Calculated properties

Task: estimate the r²SCAN+SOC result for Ca substituting for La in La2Rh3AuSb4 (C222) (1 in 6).
Answer: density of electronic states g(E) within roughly 0.4 eV on either side of the Fermi level 0.480 states/eV per atom

Q: What does r²SCAN+SOC give for Lu replacing Cd (Lu_Cd) in zinc-blende cadmium(II) sulfide (F-43m) (1/16 substitution) (remark: doubtful)?
A: The substitutional energy is -1.9 eV.

Task: estimate the DFT-HSE06 result for Al2CuSc3 (P4/mmm).
Answer: mean atomic volume 19 Å³/atom

Task: estimate the TM result for Cr4VTe8 (P-3m1).
Answer: density of electronic states g(E) within roughly 0.4 eV on either side of the Fermi level 0.488 states/eV per atom, spin polarization near E_F 63.83 % and maximum local spin moment 2.976 Bohr magnetons

Task: estimate the SevenNet-l3i5 (machine-learned potential) result for a neutral Te monovacancy (v_Te) (site 9 of 10) in HfPd3Te10V (P1) (30-atom host supercell, chemical potentials taken from the elemental phases).
Answer: energy of formation 0.5 eV

Q: What does DFT-r2SCAN give for a (100) film of SrIrNiSb2 (about 11 Å thick (on the ordered crystal's own axes), with Co for the outermost Ir)?
A: The density of electronic states g(E) within roughly 0.2 eV on either side of the Fermi level is 0.521 states/eV per atom, the spin polarization near E_F is 4.02 % and the maximum local spin moment is 1.796 Bohr magnetons.

Task: estimate the TASK result for bismuth orthotantalate (Pnc2).
Answer: calculated widest band gap in the vicinity of the Fermi level 4.481 eV and calculated occupied-unoccupied gap 4.481 eV
As measured, BiTaO4 (P-1) has a band gap of 2.77 eV (powder, UV-visible diffuse reflectance).

Q: What does DFT-PBEsol give for Mn3Ni4Pt4 (Immm)?
A: The enthalpy of formation is -0.1 eV/atom.

Q: What does DFT-r2SCAN give for As replacing Si (As_Si) in LaMg2Si2 (I4/mmm) (10% As-doped)?
A: The a-axis length is 4.334 Å, the c is 11.54 Å, the mean dopant–nearest-neighbour distance is 2.611 Å and the relative change in volume per atom is 0.264 %.

Task: estimate the DFT-HSE06 result for the (010) surface of BaPt2GeBi (P21/m) (9.3 Å film) (remark: doubtful: it includes the strain energy of another functional's geometry).
Answer: surface energy γ 0.7 J/m2

Q: What does DFT-PBEsol give for BaCuZn2 (R3m)?
A: The density of electronic states g(E) within roughly 0.2 eV on either side of the Fermi level is 0.592 states/eV per atom and the ⟨v_F⟩ is 5.217 10⁵ m/s.

Q: What does DFT-PBEsol give for NiPtCu12 (P-1)?
A: The bulk modulus B_0 is 180 GPa.